Simulation summary

Co₂Mo [P6₃/mmc], same cell size and shape as TaCo₂
functional: GGA-PBE
density of states within about 0.4 eV of the Fermi level: 1.435 states/eV per atom
spin polarisation near the Fermi level: -18.54 %
largest spin moment on one atom: 1.444 μB

NiCoMn₂ [Pmmm], P = 8 GPa
functional: GGA-PBEsol
density of states within about 0.4 eV of the Fermi level: 1.238 states/eV per atom
largest spin moment on one atom: 1.993 μB

Co2FeAl [Cmmm], Cmmm order with 50% unlike pairs
functional: DFT-LDA
density of states within about 0.4 eV of the Fermi level: 0.485 states/eV per atom
spin polarisation near the Fermi level: -3.20 %
largest spin moment on one atom: 2.866 μB
measured: CoFe0.5Al0.5 (Pm-3m): ordered moment = 2.68 μB (film, 10 nm, for Fe, 300 K, XMCD sum rules)

SnCoCu₂Se₄ [Fmm2], under uniaxial strain of -1.5% in the [001] direction
functional: DFT-LDA
density of states within about 0.4 eV of the Fermi level: 0.549 states/eV per atom
largest spin moment on one atom: 1.710 μB

Ga2NAs [F-43m]
functional: DFT-LDA
density of states within about 0.4 eV of the Fermi level: 0.227 states/eV per atom

SnPbLa₂S₆ [P2₁/c], under uniaxial strain of -1.2% in the [100] direction
functional: RPBE
density of states within about 0.4 eV of the Fermi level: 0.204 states/eV per atom

Ti₈CN₇ [Cmmm], +1% equibiaxial strain in (001)
functional: r²SCAN
density of states within about 0.4 eV of the Fermi level: 0.393 states/eV per atom
energy relative to the unstrained cell: 3.710 meV/atom
mean in-plane stress, positive in tension: 6.417 GPa

ReNb₃S₄Se₄ [P3m1], +2% biaxial strain parallel to (0001), zero out-of-plane strain
functional: rev-vdW-DF2
density of states within about 0.4 eV of the Fermi level: 0.663 states/eV per atom